Simulation summary

tetragonal Zr-Ru-Fe compound Zr5RuFe4 (110) surface in P4/mmm, d_slab = 6.7 Å by HSE06 hybrid DFT -> density of states within about 0.2 eV of the Fermi energy 0.442 states/eV per atom, spin polarization ratio near the Fermi energy -16.21 %, largest atomic spin magnetic moment 2.785 Bohr magnetons
cubic Zr-V-W compound ZrV4W in F-43m, neutral point defect Va_Zr, 24-atom supercell, elemental reference states by HSE06 hybrid DFT (remark: doubtful: it includes the strain energy of another functional's geometry) -> formation energy E_f 5.8 eV
Fr2NbSeBr5 in I4mm, (100) surface, 3.8 Å film by HSE06 hybrid DFT -> calculated E_g (direct) 2.640 eV
monoclinic ordered Sn0.0625Ge0.0625Si0.875 in Cm, neutral point defect Vac_Si (site 13 of 14), 48-atom supercell, elemental reference states by GGA-PBEsol (remark: doubtful) -> formation energy E_f 3.0 eV
tetragonal BaSr2GaO4F in I4/mcm, point defect Se_O, site fraction 1/16 by HSE06 hybrid DFT -> calculated maximum gap around the Fermi energy 4.838 eV, calculated energy gap between occupied and unoccupied states 4.838 eV
rhombohedral Sr-Ca-La-Ni compound Sr2CaLaNi8 in R3m by GGA-PBEsol -> formation energy per atom -0.1 eV/atom
monoclinic Sr4Ni8GaSiGe2 in Pm by PET-OMat-S (machine-learned potential) -> atomic volume 19 Å³/atom
fergusonite YTaO4 in C2/c, point defect Pd_Ta, site fraction 1/4 by optB86b-vdW+U -> total magnetic moment per cell 1 Bohr magnetons, largest atomic spin magnetic moment 0.285 Bohr magnetons
orthorhombic zinc telluride (ZnTe) in Pmmn by bond-order (force field) (remark: doubtful: it relaxed to a cell whose proportions differ from the given one's by over 8%) -> atomic volume 31 Å³/atom [experiment: ZnTe (F-43m): volume = 28.08 Å³/atom (diffraction)]
trigonal strontium tin telluride (SrSn2Te3) in P-3m1 by HISS -> m_e* 0.19 m_0
ZrTi2GeO8 in Cmm2, (100) surface, 9.7 Å film by WC -> conduction band minimum below the vacuum level 6.1 eV
tetragonal lanthanum rhodium aluminum germanide (La2Rh4AlGe3) in P-4m2, neutral point defect Al_La, 40-atom host supercell by r2SCAN+SOC -> density of states within about 0.4 eV of the Fermi energy 0.531 states/eV per atom
orthorhombic Ir-Ni-Cu-Al compound Ir2NiCu2Al3 in Cmm2, point defect Co_Ni, site fraction 1/4 by r2SCAN meta-GGA -> density of states within about 0.4 eV of the Fermi energy 0.473 states/eV per atom, spin polarization ratio near the Fermi energy 0.73 %, total magnetic moment per cell 1.76 Bohr magnetons, largest atomic spin magnetic moment 1.973 Bohr magnetons
LaScPd2Ga2 in P-3m1, (10-10) surface, 11.5 Å film by vdW-DF (remark: doubtful: it includes the strain energy of another functional's geometry) -> surface energy 1.3 J/m²
monoclinic calcium zinc phosphide (CaZnP) in C2/m, (100)-oriented surface, d_slab = 9.6 Å by N12 -> surface energy 1.0 J/m²
tetragonal lanthanum oxide (La2O) in P4/mmm, point defect C_O, site fraction 1/8 by BEEF-vdW -> density of states within about 0.4 eV of the Fermi energy 0.950 states/eV per atom
fcc Fe, point defect Ag_Fe, site fraction 1/27 by GGA-PBEsol (remark: doubtful) -> ΔE_sub 1.8 eV
orthorhombic calcium scandium copper sulfide (CaScCuS3) in Cmcm, point defect Sr_Sc, site fraction 1/6 by r2SCAN meta-GGA -> a 3.774 Å, b 12.56 Å, c-axis length 9.993 Å, average nearest-neighbor distance at the 6-coordinate dopant site 2.856 Å, atomic volume change ΔΩ/Ω_0 3.963 %
HfZr4CN4 in Imm2 by GGA-PBEsol (remark: without LO-TO splitting) -> highest Γ-point phonon frequency 584 cm-1
rhombohedral BaBiO3 (11-20) surface, d_slab = 12.4 Å by r2SCAN+rVV10 -> conduction band minimum below the vacuum level 4.2 eV
CsNa2TaS4 in I-42m, (100) surface, 14.4 Å film by TM -> VBM depth below vacuum 5.9 eV
monoclinic H2CuSe2O6 in P2_1/c, point defect Li_Cu, site fraction 1/4 by HSE06 hybrid DFT (remark: not the ground state; doubtful) -> calculated maximum gap around the Fermi energy 2.644 eV
ScZrN2 in R-3m, (10-10) surface, 9.2 Å film by r2SCAN+SOC -> workfunction 4.0 eV
rhombohedral ordered Ga0.625Al0.375N in R3m, point defect O_N (site 3 of 8), with 12.5% oxygen by HSE06 hybrid DFT -> calculated maximum gap around the Fermi energy 1.157 eV, calculated energy gap between occupied and unoccupied states 0.000 eV